[DFT (PBEsol)] monoclinic ordered CdS0.4Se0.2Te0.4 (space group Cm, No. 8), neutral S vacancy (V_S) (site 2 of 2), 30-atom supercell: theoretical widest gap near the Fermi level = 0.230 eV, theoretical gap between filled and empty levels = 0.230 eV
[DFT (PBEsol)] zinc monoxide (ZnO), slab cut parallel to the (100) plane, approx. thickness 11 Å, Mg instead of the outermost Zn: mean distance to the nearest neighbour = 1.903 Å, height between the outermost atoms = 8.810 Å, distance from a replaced site to the nearest atom of the rest of the film = 1.872 Å
[DFT-LDA] trigonal In3P2As (space group P3m1, No. 156): volume = 26 Å³/atom
[PBE+D3(BJ)] BiSbSeTe2 (space group P1), neutral Se vacancy (3-fold site), 30-atom cell: mean outward shift of the defect site's first shell of neighbours = -0.150 Å, largest shift of a host atom = 0.562 Å
[r2SCAN meta-GGA] Ru5Rh (space group C2/m): density of states within about 0.2 eV of the Fermi level = 0.994 states/eV per atom
[r2SCAN meta-GGA] monoclinic VTiO4 (space group Cm, No. 8): volume = 12 Å³/atom
[DFT (PBE)] Ga4In2SeS5, Zn replacing Ga (Zn_Ga) (site 1 of 4) in a sheet, substitution level 1/12: theoretical widest gap near the Fermi level = 1.128 eV, theoretical gap between filled and empty levels = 0.248 eV
[PBE+D4] Mg3STe2 (space group P3m1), (11-20) surface, 4.4 Å film: ionization energy = 5.9 eV
[SevenNet-0 (machine-learned potential)] (1 0 0)-oriented perovskite magnesium metagermanate surface (space group Pnma, No. 62), film thickness 5.1 Å: surface energy = 1.0 J/m2
[HSE06@PBE] monoclinic Ga2Al4Tl6S3Se9 (space group Cm, No. 8): theoretical band gap = 1.1 eV
[DFT (PBEsol)] (0001)-oriented α-cobalt metal surface, film thickness 18.1 Å (remark: doubtful: it includes the strain energy of another functional's geometry): surface energy = 2.5 J/m2; vs observed: Co (β (HCP), P63/mmc): mean surface energy 2.1 J/m²
[DFT (PBE)] (1 1 0)-oriented tetragonal ordered Ti0.5Zr0.5C surface (space group P4/mmm, No. 123), film thickness 6.8 Å: density of states within about 0.2 eV of the Fermi level = 0.265 states/eV per atom
[DFT (PBEsol)] (11-20)-oriented trigonal ZnHgCdSe3 surface (space group P3m1, No. 156), film thickness 8.6 Å: theoretical smallest direct gap = 1.106 eV
[r2SCAN meta-GGA] orthorhombic SnTiHf4SiGeO16 (space group Pmmm, No. 47): mean electron mass = 1.63 m_e
[PET-MAD-S 1.6 (machine-learned potential)] Si (space group Ia-3): volume = 18 Å³/atom; vs observed: volume 18.26 Å³/atom (diffraction)
[DFT-LDA] (10-10)-oriented rhombohedral AlInS3 surface (space group R-3, No. 148), film thickness 5.5 Å: electron affinity = 5.0 eV